Simulation summary

In experiments on GaAs (F-43m) at ambient pressure, the volume is 22.59 Å³/atom (diffraction). At the GFN1-xTB (tight binding) level, ZB gallium arsenide (P = 8 GPa) shows a volume of 21.6 Å³ per atom.
According to GGA-PBEsol, Ti2TaAl5 (P4/mmm) has a formation energy of -0.36 eV per atom.
According to GFN1-xTB (tight binding), 2H-SiC (P63mc) has a lowest optical phonon at the zone centre (negative if imaginary) of 232.6 cm⁻¹.
According to GGA-PBEsol, Ti2CuAl (I4/mmm) (remark: without LO-TO splitting) has a highest zone-center phonon of 375 cm⁻¹.
At the PBE+D3 level, NaCl-type calcium selenide (biaxially strained by +2.4% in the (001) plane, cell otherwise fixed) shows an energy relative to the unstrained cell of 11.04 meV/atom and a mean in-plane stress, positive in tension of 2.717 GPa.
At the LDA level, CaZn2P2 (P-3m1) (at 10 GPa) shows a calculated band gap of 0.57 eV.
According to PET-OMAD-S (machine-learned potential), Pt2Cu3 (P-3m1) has a formation energy of 0.16 eV per atom.
At the GGA-PBEsol level, AuPd2Sn (P-6m2) (remark: doubtful: it relaxed to a cell whose proportions differ from the given one's by over 8%) shows an elastic constant C13 of 143.4 GPa, an elastic constant C33 of 247.1 GPa, an elastic constant C44 of 62.77 GPa, a Drude plasma energy (mean over directions) of 5.150 eV, a Drude plasma energy (in the basal plane) of 5.003 eV and a Drude plasma energy (along c) of 5.431 eV.
At the LDA level, Al2BP3 (I-4m2) (under uniaxial strain of -0.5% in the [100] direction) shows a hole mass (harmonic mean over directions) of 0.332 m_e.
According to GGA-PBEsol, MgCu2Ge (Fm-3m) has a volume of 14.0 Å³ per atom.
At the r²SCAN level, ordered Sn0.5Ge0.25Si0.25 (P-4m2) shows a lattice constant a of 4.294 Å, a lattice constant c of 6.061 Å, a density of 5.026 g/cm³, a mean distance to the nearest neighbour of 2.620 Å, a shortest distance from Ge to its first shell of neighbours of 2.643 Å and a longest distance from Ge to its first shell of neighbours of 2.643 Å.
At the revPBE level, AlB2N3 (I-4m2) ((001) in-plane biaxial strain of -0.8%) (remark: doubtful) shows a hole mass (harmonic mean over directions) of 0.773 m_e.
As measured, K2S (Fm-3m) at ambient pressure has a volume of 33.65 Å³/atom (diffraction). According to PBE+D3, antifluorite potassium sulphide (P = 4 GPa) has a volume of 29.1 Å³ per atom.
According to PET-OMAD-S (machine-learned potential), SrPbMo2O8 (I-4) has a volume of 14.5 Å³ per atom.
At the PBEsol+SOC level, TiMo (Pm-3m) shows a density of states within about 0.2 eV of the Fermi level of 1.702 states/eV per atom and a mean Fermi velocity of 4.162 10⁵ m/s.
According to BLYP, BaAlGeH (P3m1) ((0001) in-plane biaxial strain of -2%) has an energy relative to the unstrained cell of 6.987 meV/atom and a mean in-plane stress, positive in tension of -2.469 GPa.